DFT results

When Co2Se2Tl (I4/mmm) is calculated with r²SCAN (remark: doubtful: it relaxed to a cell whose proportions differ from the given one's by over 8%), the cell volume per atom is 20.9 Å3/atom. Measurements on it find a volume of 19.73 Å³/atom (diffraction).
We ran r2SCAN+SOC on In4Rh3 (R-3m) and found that its cell volume per atom is 18.3 Å3/atom.
When TiV (P4/nmm) is calculated with TM, the cell volume per atom is 15.2 Å3/atom.
We ran HSE06 on Nb6CuPb (Pm-3) and found that its cell volume per atom is 17.7 Å3/atom.
We ran HSE06 on PtSrTe (Cmcm) and found that its cell volume per atom is 26.4 Å3/atom.
When ordered Mg0.25Cd0.75Se0.25Te0.75 (Pm) is calculated with PET-OMAD-S+D3(BJ) (machine-learned potential), the cell volume per atom is 31.2 Å3/atom.
We ran r²SCAN on FeGe3Mn2 (Cmmm) and found that its cell volume per atom is 14.9 Å3/atom.
When ordered Sr0.5Ca0.5InAlSe4 (P422) is calculated with HSE06, the cell volume per atom is 28.0 Å3/atom.
We ran HSE06 on ordered Cs0.5K0.5CN5O2 (P1) and found that its cell volume per atom is 16.5 Å3/atom.
We ran LDA on NiSe2 (P-3m1) and found that its cell volume per atom is 16.8 Å3/atom. As measured, NiSe2 (Pa-3) has a volume of 17.65 Å³/atom (diffraction).
When Nb3Se (Pm-3n) is calculated with GGA-PBEsol, the cell volume per atom is 16.5 Å3/atom.
We ran GGA-PBEsol on MnNi6Sn (Fm-3m) and found that its cell volume per atom is 11.7 Å3/atom.
We ran r²SCAN on B-O5V2 (C2/c) and found that its cell volume per atom is 10.2 Å3/atom. In the lab, O5V2 (Pmmn) shows a volume of 12.65 Å³/atom (diffraction).
When Ta2SnO6 (C2/c) is calculated with PBEsol0+SOC, the cell volume per atom is 12.6 Å3/atom. Experimentally, Ta2SnO6 (Cc) has a volume of 12.85 Å³/atom (diffraction).
We ran r²SCAN on Bi3O4Se2Y (Amm2) and found that its cell volume per atom is 18.3 Å3/atom.
When ordered Ti5Ta0.5Nb0.5Sb2 (I-42m) is calculated with GGA-PBEsol, the cell volume per atom is 17.2 Å3/atom.
We ran PET-OMat-S (machine-learned potential) on Cu2InSe2S (Cc) and found that its cell volume per atom is 22.4 Å3/atom.
When Au2InSb (Pmma) is calculated with GGA-PBEsol, the cell volume per atom is 22.5 Å3/atom.
We ran PET-OMat-S (machine-learned potential) on HfZr3Co4Ni4Zn4 (P-43m) and found that its cell volume per atom is 14.0 Å3/atom.
When AuGa2RhSr (P4/nmm) is calculated with r²SCAN, the cell volume per atom is 20.1 Å3/atom.
We ran HISS on Pd8In (I4/mmm) and found that its cell volume per atom is 15.3 Å3/atom.
We ran GGA-PBEsol on Co2YZn (R3m) and found that its cell volume per atom is 16.3 Å3/atom.
We ran r²SCAN on ordered Sc2PSe0.25S0.75 (Fmm2) and found that its cell volume per atom is 18.6 Å3/atom.
We ran r²SCAN on CeCu2K2S4 (C2/m) and found that its cell volume per atom is 22.5 Å3/atom.